DFT results

WC run on gold cadmium tin sulfide Au2CdSnS4 [No. 31], at the lattice parameters of Au2CdGeS4 finished: calculated smallest direct gap = 0.861 eV
r²SCAN run on InScBi [P4/nmm] finished: density = 7.598 g/cm³, lattice constant a = 4.772 Å, lattice constant c = 7.078 Å, mean distance from the In site to its 9 nearest neighbours = 3.224 Å
r²SCAN run on niobium lithium aluminum carbide Nb4LiAlC2 [No. 187] finished: calculated band gap = 0.00 eV
vdW-DF3-opt2 run on TiVGe2Si2 [No. 22] finished: density of states within about 0.2 eV of the Fermi level = 0.380 states/eV per atom
HLE17 run on vanadium cobalt iridium silicide V2CoIrSi2 [No. 115], at the lattice parameters of Nb2CoIrSi2 (remark: doubtful) finished: electron effective mass = 0.40 m_e
PBEsol run on intermetallic Ni8PdAu3 [No. 187] finished: density of states within about 0.4 eV of the Fermi level = 1.738 states/eV per atom, spin polarisation near the Fermi level = -47.57 %, largest spin moment on one atom = 0.652 μB
HSE06+BSE run on rubidium yttrium oxide RbYO2 [No. 194], under an applied pressure of 10 GPa finished: refractive index at 589 nm with excitons = 2.027
SevenNet-l3i5 (machine-learned potential) run on intermetallic CaMg2Ru [No. 63] finished: formation energy = -0.04 eV/atom
r²SCAN run on intermetallic HfPtNi4 [No. 216] (remark: doubtful: it includes the strain energy of another functional's geometry) finished: formation energy = -0.53 eV/atom
LDA run on CdSnF6 [R-3] finished: formation energy = -2.51 eV/atom
HSE06+D3(BJ) run on AgSb2Br12 [No. 2], -1.2% equibiaxial strain in (001) finished: density of states within about 0.4 eV of the Fermi level = 0.236 states/eV per atom
HSE06+D3 run on HfSn2SSe5 [No. 156], under uniaxial strain of +1.5% in the [1-100] direction finished: mean transverse strain = -0.344 %
HSE06 run on V3Co [Pm-3n], -2% biaxial strain in the (110) plane finished: calculated band gap = 0.00 eV
r²SCAN run on Li2YAsO4 [No. 10] finished: density = 4.435 g/cm³, mean distance to the nearest neighbour = 2.200 Å, lattice constant a = 5.298 Å, lattice constant b = 3.262 Å, lattice constant c = 5.567 Å, β of the conventional cell = 109.9 °
PBEsol run on scandium orthoniobate (ScNbO4) [No. 65], under uniaxial strain of -1.6% in the [100] direction finished: longest distance from O to its first shell of neighbours = 2.139 Å, mean transverse strain = 0.252 %
PBEsol run on magnesium copper sulfide Mg4CuS5 [No. 71] finished: formation energy = -1.16 eV/atom
BEEF-vdW run on vanadium iridium nitride V3IrN [No. 221] finished: bulk modulus = 259 GPa
MACE-MPA-0 (machine-learned potential) run on intermetallic CrNi2Ga [No. 123] finished: bulk modulus = 148 GPa
PBEsol+SOC run on intermetallic MnPd [No. 123], under an applied pressure of 3 GPa (remark: not the ground state) finished: magnetic moment = 2.16 μB/atom
PET-OMAD-S (machine-learned potential) run on Ga5Al3PSb7 [Pmm2] finished: lowest optical phonon at the zone centre (negative if imaginary) = 41.07 cm⁻¹
HSE06 run on Sr3PbO4 [Pm-3m] finished: formation energy = -2.30 eV/atom
HSE06 run on sodium rhenium oxide Na3ReO4 [No. 44] (remark: doubtful: it includes the strain energy of another functional's geometry) finished: formation energy = -1.52 eV/atom
PET-OMat-S (machine-learned potential) run on intermetallic V7Ir [No. 139] finished: elastic constant C44 = 52.09 GPa, Poisson's ratio (Hill average) = 0.353, longitudinal speed of sound in a polycrystal = 5.869 km/s, transverse speed of sound in a polycrystal = 2.799 km/s, elastic Debye temperature = 394.1 K
r²SCAN run on lead zirconium titanium oxide Pb3ZrTi2O9 [No. 6], under uniaxial strain of +1.6% in the [001] direction (remark: doubtful) finished: hole mass (harmonic mean over directions) = 0.577 m_e
r²SCAN run on Ru2O3 [Cmcm] finished: density of states within about 0.2 eV of the Fermi level = 0.576 states/eV per atom
LDA run on intermetallic HfPdAgAl [No. 215] finished: density of states within about 0.4 eV of the Fermi level = 0.423 states/eV per atom
r2SCAN+D3(BJ) run on Ag5Li3 [P4/mmm] finished: volume = 17.0 Å³/atom
r²SCAN run on uranium copper silicide UCu2Si2 [No. 129], +3% equibiaxial strain in (100) finished: calculated band gap = 0.00 eV [expt.: unstrained UCu2Si2 (I4/mmm): band gap = 0 eV (a metal, no gap)]
MACE-MPA-0 (machine-learned potential) run on Zr2TaNi4Si4 [Imm2] finished: shear modulus (Hill average) = 109.7 GPa, Young's modulus (Hill average) = 272.7 GPa, Poisson's ratio (Hill average) = 0.244, longitudinal speed of sound in a polycrystal = 6.482 km/s, transverse speed of sound in a polycrystal = 3.774 km/s, elastic Debye temperature = 518.0 K
PET-OMat-S (machine-learned potential) run on HfTi2Ta2N5 [R-3m] finished: volume = 10.5 Å³/atom
SG4 run on MgPb4SSe4 [No. 87] finished: electron effective mass = 0.19 m_e
LDA run on intermetallic Pd2AuIn [No. 131] (remark: doubtful: it includes the strain energy of another functional's geometry) finished: formation energy = -0.37 eV/atom